Calculated properties

We ran r2SCAN+rVV10 on Ge1 Ra4 S8 Si1 (Pmc2₁) and found that its magnetization M is 0.00 Bohr magnetons per atom.

When nordenskiöldine (CaSn(BO₃)₂) is calculated with a hybrid's calculation of manganese's light (HSE06 ΔSCF on r2SCAN+U's structure, scaled to measurement), the Eem(Mn²⁺) is 2.342 eV.

When Co2 Er2 Sn1 (Cmmm) is calculated with r2SCAN, the K0 is 86 GPa.

We ran r2SCAN on C1 Hf6 N1 (P-31c) and found that its density is 12.86 g cm⁻³, its energy above the convex hull of competing phases is 61 meV atom⁻¹, its E_coh is 7.14 eV/atom and its density of states at the Fermi level is 0.68 per eV per atom.

We ran r2SCAN on the (30-31) face of Ba1 Pt5 (P6/mmm) and found that its γ_surf is 1.45 J m⁻².

As measured, GaN (P63mc) has a band gap of 3.39 eV (300 K). As measured, GaN (hexagonal (C6v)) has a band gap of 3.5 eV (single crystal, direct). As measured, GaN (zincblende, wurtzite) has a density of 6.1 g/cm³ (300 K). When NaCl-type GaN is calculated with r2SCANh, the theoretical smallest valence-to-conduction band separation at the same k-point is 4.24 eV, the theoretical band gap in the presence of spin-orbit coupling is 1.95 eV, the density is 7.49 g cm⁻³ and the energy above the convex hull of competing phases is 477 meV atom⁻¹.

We ran r2SCAN+rVV10 on P2 Te4 Zr5 (R-3m) and found that its K0 is 62 GPa.

When the (100) face of Mg1 Se5 Zn4 (I-4) is calculated with r2SCAN+rVV10, the γ_surf is 0.68 J m⁻².